Calculated properties

claudetite (As2O3) (space group P21/c) by r2SCAN+D4 → ΔH$_f$ -1.29 eV atom⁻¹ [measured: formation enthalpy = -654.8 kJ/mol (claudetite (monoclinic))]
eta-AuSn$_4$ (space group Ccce) by vdW-DF2 → ΔH$_f$ 0.02 eV atom⁻¹ [measured: AuSn4 (phase not stated): formation enthalpy = -9.25 kcal/mol (298.15 K)]
Rb$_2$ZrF$_6$ (space group P-3m1) by rVV10 → ΔH$_f$ -3.56 eV atom⁻¹
Ca$_5$(BO$_3$)$_3$F (space group Cm) by HSEsol → ΔH$_f$ -3.16 eV atom⁻¹
millerite (NiS) by rVV10 → ΔH$_f$ -0.37 eV atom⁻¹ [measured: formation enthalpy = -84.868 kJ/mol (millerite, 298.15 K)]
Sr2Nb2O7 (space group Cmc21) by revPBE+D3 → ΔH$_f$ -2.88 eV atom⁻¹
TiNi austenite by OFR2 → ΔH$_f$ -0.36 eV atom⁻¹ [measured: formation enthalpy = -15.9 kcal/mol, or -0.345 eV/atom (CsCl type, 298 K)]
Na2CdGe2S6 (space group Cc) by r2SCAN+rVV10 → ΔH$_f$ -0.81 eV atom⁻¹
Bi$_2$Fe$_4$O$_9$ (space group Pbam) by DFT-PBE → ΔH$_f$ -1.25 eV atom⁻¹
NiO (space group Fm-3m) by PBE+D3 (remark: D3 may have made this false) → ΔH$_f$ -0.65 eV atom⁻¹ [measured: formation enthalpy = -240 kJ/mol (rock salt)]
andradite (Ca$_3$Fe$_2$Si$_3$O$_{12}$) by vdW-DF2 → ΔH$_f$ -2.82 eV atom⁻¹ [measured: formation enthalpy = -5769.1 kJ/mol (andradite, 298 K)]
Mo$_5$Ge$_3$ (space group P6$_3$/mcm) by r2SCAN-L → ΔH$_f$ 0.03 eV atom⁻¹
MgCu2-type ScAl$_2$ by DFT-HSE06 → ΔH$_f$ -0.52 eV atom⁻¹ [measured: formation enthalpy = -141.6 kJ/mol (reaction calorimetry)]
orthorhombic PtSi (space group Pnma) by optB88-vdW → ΔH$_f$ -0.59 eV atom⁻¹ [measured: formation enthalpy = -120 kJ/mol (298.15 K)]
A15 Cr$_3$Ir by revPBE → ΔH$_f$ -0.08 eV atom⁻¹
antifluorite Na$_2$O by HSE06+D3 → ΔH$_f$ -1.38 eV atom⁻¹ [measured: formation enthalpy = -99.45 kcal/mol, or -1.438 eV/atom (291 K)]
Co$_2$FeSi (space group Fm-3m) by DFT-PBE → ΔH$_f$ -0.35 eV atom⁻¹ [measured: formation enthalpy = -154 kJ/mol (powder, 298 K, high-temperature direct synthesis calorimetry)]
alpha-SrSiO3 (space group C2/c) by PBE+D3 → ΔH$_f$ -3.08 eV atom⁻¹ [measured: formation enthalpy = -390.09 kcal/mol, or -3.3832 eV/atom (298 K)]
Tl$_6$SI$_4$ (space group P4/mnc) by optB86b-vdW → ΔH$_f$ -0.58 eV atom⁻¹ [measured: formation enthalpy = -595 kJ/mol (at 298 K, by electromotive force measurements)]
AlB2-type YB$_2$ by RPBE → ΔH$_f$ -0.56 eV atom⁻¹
alpha-KLuW$_2$O$_8$ by SCAN → ΔH$_f$ -2.75 eV atom⁻¹
CsBi$_3$Se$_5$ (space group Pnma) by r2SCAN0 → ΔH$_f$ -0.66 eV atom⁻¹
orthorhombic SrZrO$_3$ (space group Pnma) by DFT-PBE → ΔH$_f$ -3.29 eV atom⁻¹ [measured: formation enthalpy = -422.6 kcal/mol, or -3.665 eV/atom (298 K)]
RbSc(SeO$_3$)$_2$ (space group P6$_3$mc) by r2SCAN+rVV10 → ΔH$_f$ -1.93 eV atom⁻¹